Calculated properties

Crystal & Space group & Case & Functional & Remark & Result & experiment \\
\hline
h-boron nitride & - & -3% (0001) biaxial strain, out-of-plane dimension fixed & optB88-vdW & - & energy relative to the unstrained cell 59.11 meV/atom; mean in-plane stress, positive in tension -37.23 GPa & - \\
ZnSiN$_2$ (zinc silicon nitride) & P3m1 & (0001) biaxial strain, ε = +1.2% & PBEsol & - & calculated smallest direct gap 0.533 eV & - \\
GaIn$_7$As$_6$Sb$_2$ & Pm & (100) biaxial strain, ε = +0.8% & PBEsol & - & lattice constant a 10.61 Å; lattice constant b 4.380 Å; lattice constant c 10.74 Å; density 5.547 g/cm³; mean distance to the nearest neighbour 2.626 Å; shortest distance from As to its first shell of neighbours 2.471 Å & - \\
BaSrTi$_2$O$_6$ (BST 50/50) & Fm$\bar{3}$m & (001) biaxial strain, ε = -2.4% & MACE-MPA-0 (machine-learned potential) & - & volume 12.3 Å³ per atom & - \\
Co-Cu-Sn compound CoCu$_2$Sn & P$\bar{6}$m2 & - & PBEsol & not the ground state & magnetic moment 0.34 μB per atom & - \\
Li$_2$Cr$_2$Al$_2$O$_7$ (lithium chromium aluminum oxide) & P$\bar{3}$1c & - & PBE+U & - & magnetic moment 0.00 μB per atom & - \\
rock salt magnesium selenide & - & - & PBE & - & volume 20.9 Å³ per atom & - \\
Pb$_6$Ge$_5$Sn & P3m1 & - & MACE-MPA-0 (machine-learned potential) & doubtful: it relaxed to a cell whose proportions differ from the given one's by over 8% & formation energy 0.21 eV per atom & - \\
3C-carborundum & - & - & r²SCAN & - & density 3.221 g/cm³; mean distance to the nearest neighbour 1.886 Å; lattice constant a 4.356 Å; shortest distance from Si to another atom 1.886 Å & density 3.21 g/cm³ (β (3C), 293 K), a = 4.36 Å (3C, 298 K) \\
WO3 & Pm-3m & +1.5% biaxial strain in the (001) plane & PBE & without LO-TO splitting & highest zone-center phonon 543 cm⁻¹ & - \\
Hf-W-Ru compound HfWRu$_2$ & Pmmm & - & SevenNet-l3i5 (machine-learned potential) & - & lowest optical phonon at the zone centre (negative if imaginary) -96.48 cm⁻¹ & - \\
NaSb2NbO6 & P4mm & at 4 GPa & r2SCAN+rVV10 & - & electron effective mass 0.56 electron masses & - \\
GeSiN$_2$O & Cm & -1.5% [100] uniaxial strain & LDA & doubtful & hole mass (harmonic mean over directions) 3.040 m_e & - \\
Cs$_2$AuBiI$_6$ (cesium gold bismuth iodide) & P4/mmm & - & LDA & doubtful & density of states within about 0.2 eV of the Fermi level 0.149 states/eV per atom & - \\
SrTiO3 & R3m & - & PBE & - & bulk modulus 130 GPa & SrTiO3 (Pm-3m): bulk modulus 176 GPa \\
SnZn$_2$O$_3$ (tin zinc oxide) & Imm2 & - & SevenNet-l3i5 (machine-learned potential) & - & formation energy -1.22 eV per atom & - \\
cubic dicopper telluride & - & under an applied pressure of 6 GPa & PBE & without LO-TO splitting & highest zone-center phonon 138 cm⁻¹ & - \\
Hf$_6$TaC$_7$ (hafnium tantalum carbide) & C2/m & - & PBE & - & density of states within about 0.4 eV of the Fermi level 0.176 states/eV per atom & - \\
PtS (platinous sulfide) & P4$_2$/mmc & (001) biaxial strain, ε = +1.5% & r²SCAN & - & calculated band gap 0.81 eV & unstrained PtS (P42/mmc): band gap 0.64 eV (thermal gap) \\
Si$_5$C$_3$ & Pm & +2% [100] uniaxial strain & r²SCAN & - & longest distance from Si to its first shell of neighbours 2.088 Å; mean transverse strain -0.347 % & - \\
Mo3ReS8 & P-6m2 & +2.4% biaxial strain in the (0001) plane & PBEsol & doubtful & density of states within about 0.4 eV of the Fermi level 0.273 states/eV per atom & - \\
BiO$_2$ (dibismuth tetroxide) & P4$_2$/mnm & uniaxial strain ∥ [001]: +3.6%, transverse dimensions constant & LDA & - & density of states within about 0.2 eV of the Fermi level 0.386 states/eV per atom & - \\
Ga$_2$AlN$_3$ (gallium aluminum nitride) & P3m1 & under an applied pressure of 6 GPa & PBEsol+D3 & - & calculated smallest direct gap 2.619 eV & Ga2AlN3 (alloy, P63mc): band gap 4.09 eV (film, photoluminescence peak) \\
CuSnO$_2$ (copper tin oxide) & P4mm & - & rev-vdW-DF2 & - & density 5.532 g/cm³; mean distance to the nearest neighbour 2.024 Å; lattice constant a 3.824 Å; lattice constant c 4.399 Å; mean distance from the Cu site to its 4 nearest neighbours 1.945 Å & - \\
SiWO5 & Pm & +1.5% biaxial strain in the (001) plane & GLLB-SC & doubtful & electron effective mass 1.56 electron masses & - \\
tetragonal RhTi & - & - & SevenNet-0 (machine-learned potential) & - & volume 15.1 Å³ per atom & volume 14.60 Å³/atom (diffraction) \\
BaPbSO6 & F-43m & - & LDA & - & lowest optical phonon at the zone centre (negative if imaginary) -65.82 cm⁻¹ & - \\
Ag-Pd-Al compound Ag$_2$PdAl & P3m1 & under an applied pressure of 2.5 GPa & EAM (force field) & doubtful: it relaxed to a cell whose proportions differ from the given one's by over 8% & volume 16.1 Å³ per atom & - \\
InAl$_5$Te$_3$Se$_3$ & - & ultrathin sheet, in-plane ε$_{xx}$ = ε$_{yy}$ = +1% & LDA & - & calculated smallest direct gap 1.780 eV & - \\
Fe-Ni compound Fe$_3$Ni$_5$ & Pmm2 & +1% (001) biaxial strain, out-of-plane dimension fixed & LDA & - & magnetic moment 1.37 μB per atom & - \\
Be-Cu-Al compound Be$_4$CuAl & F$\bar{4}$3m & - & PBE & - & density of states within about 0.2 eV of the Fermi level 0.139 states/eV per atom & - \\
RuPdNi2Ge4 & Pm & - & MACE-MPA-0 (machine-learned potential) & - & shear modulus (Hill average) 48.47 GPa; Young's modulus (Hill average) 129.1 GPa; Poisson's ratio (Hill average) 0.331; longitudinal speed of sound in a polycrystal 4.728 km/s; transverse speed of sound in a polycrystal 2.375 km/s; elastic Debye temperature 322.5 K & - \\